Computed values

At the PET-OMat-S (machine-learned potential) level, GaPtOsMn (space group R3m) (+4.5% uniaxial strain along [0001]) shows an energy relative to the unstrained structure of 21.03 meV atom⁻¹ and a σ (uniaxial, tension positive) of 9.764 GPa. At the WC level, Ba2ZrSnO6 (space group Fm-3m) shows a calculated smallest direct gap of 3.765 eV. Experimentally, BaZr0.5Sn0.5O3 (alloy, Pm-3m) has a band gap of 4.2 eV (UV-vis diffuse reflectance at room temperature). At the PBEsol level, a sheet of Zr<sub>2</sub>TeS<sub>2</sub>Se (on the lattice of Sn2TeS2Se) shows a calculated VBM–CBM gap of 0.00 eV. According to PBE, Cd<sub>2</sub>Mg<sub>2</sub>SeTe<sub>3</sub> (space group Amm2) (+2% uniaxial strain along [001]) has a longest Cd bond length in the first coordination shell of 2.861 Å and an average lateral strain of -0.766 %. At the PBE level, B2 AlNi shows a C<sub>44</sub> of 117.7 GPa, a ν (Hill average) of 0.308, a v<sub>L</sub> (polycrystal) of 6.522 km/s, a transverse sound velocity v<sub>t</sub> of the polycrystalline aggregate of 3.436 km/s and a Debye characteristic temperature from elastic data of 498.0 K. When AlNi (Pm-3m) is measured, the C44 is 112.1 GPa (single crystal) and the Poisson's ratio is 0.313 (polycrystal, 295 K). At the LDA level, GaInAsBi (space group R3m) (remark: without LO-TO splitting) shows a maximum zone-center phonon frequency (no LO-TO splitting) of 243 cm^-1. According to PBE+U, ZnV<sub>3</sub>O<sub>6</sub> (space group Cmmm) has a net magnetization of 0.50 Bohr magnetons per atom. According to HSE06@PBE, AlGa<sub>3</sub>N<sub>4</sub> (space group Cm) (+3% uniaxial strain along [001], other dimensions held) has a calculated smallest direct gap of 3.441 eV. In experiments on AlGa3N4 (alloy, P63mc), the band gap is 3.95 eV (film, 106 nm, 300 K, spectroscopic ellipsometry). At the MACE-MPA-0 (machine-learned potential) level, Zn<sub>5</sub>MgO<sub>6</sub> (space group R3) shows a C<sub>44</sub> of 36.47 GPa, a ν (Hill average) of 0.357, a v<sub>L</sub> (polycrystal) of 6.048 km/s, a transverse sound velocity v<sub>t</sub> of the polycrystalline aggregate of 2.853 km/s and a Debye characteristic temperature from elastic data of 413.4 K. At the PBEsol level, Hf<sub>3</sub>CN<sub>2</sub> (space group Immm) (on the lattice of Ti3CN2) shows an average nearest-neighbor distance ⟨d<sub>NN</sub>⟩ of 2.115 Å and an average nearest-neighbor distance at the 6-coordinate Hf site of 2.117 Å. At the LDA level, Sb4As3I3 (space group C2/m) (+2% biaxial strain in the (001) plane) shows a calculated VBM–CBM gap of 0.00 eV. At the PBE+D3 level, RbC<sub>8</sub> (space group P6/mmm) (+1% biaxial strain in the (0001) plane) shows a volume per atom of 13.8 Å³/atom. At the r²SCAN level, Ge<sub>5</sub>SiN<sub>8</sub> (space group I-4) (+2% biaxial strain in the (001) plane) shows a volume per atom of 11.2 Å³/atom. At the PBE level, HfWSTe<sub>3</sub> (space group P-3m1) (on the lattice of WMoSTe3) shows a calculated VBM–CBM gap of 0.00 eV. At the PET-OMAD-S (machine-learned potential) level, GaAl2P3 (space group P3m1) shows a volume per atom of 20.3 Å³/atom. According to AM05, normal spinel SnMg<sub>2</sub>O<sub>4</sub> (space group Fd-3m) has a volume per atom of 11.6 Å³/atom. At the PBE+D3(BJ) level, Al<sub>3</sub>InZn<sub>2</sub>O<sub>8</sub> (space group R-3m) shows a directionally averaged hole effective mass (harmonic mean) of 1.765 m_0. According to EAM (force field), Ni<sub>5</sub>CoFe<sub>2</sub> (space group P4/mmm) has a bulk modulus B<sub>0</sub> of 160 GPa. According to PBEsol, ZrTi9Ge6 (space group Amm2) has a longest Zr bond length in the first coordination shell of 3.230 Å. According to GFN1-xTB (tight binding), Sn2GeSi7 (space group Cm) (-2% biaxial strain in the (010) plane) has a volume per atom of 23.3 Å³/atom. According to PBE+D3(BJ), W<sub>3</sub>TaS<sub>2</sub>Se<sub>6</sub> (space group Pm) (-0.75% uniaxial strain along [001]) has a volume per atom of 19.3 Å³/atom. According to WC, Li2NbSe2 (space group P-4m2) has a formation energy of -0.56 eV/atom. At the PBE level, CuAu-type GaInAs<sub>2</sub> (remark: doubtful) shows a G<sub>Hill</sub> of 28.28 GPa, an isotropic Young's modulus in the Voigt–Reuss–Hill (VRH) scheme of 72.11 GPa, a C<sub>11</sub> of 89.93 GPa, a C<sub>12</sub> of 30.39 GPa, a C<sub>13</sub> of 39.25 GPa and a C<sub>33</sub> of 83.32 GPa. According to rSCAN, ZrHf<sub>3</sub>O<sub>8</sub> (space group P-43m) has a calculated VBM–CBM gap of 4.81 eV.